Simulation summary

* 2H-SnS2 (P-3m1), +0.75% biaxial strain in the (0001) plane: PBE+D3(BJ) bulk modulus 35 GPa [lab value: unstrained SnS2 (P-3m1): bulk modulus = 27.9 GPa]
* hexagonal close-packed Re: PBEsol bulk modulus 402 GPa [lab value: bulk modulus = 372 GPa (hcp, earlier compression experiment)]
* rhombohedral Ni3Hf2S2 (R-3m): r²SCAN bulk modulus 147 GPa
* AlB2P3 (I-4m2): PBE bulk modulus 124 GPa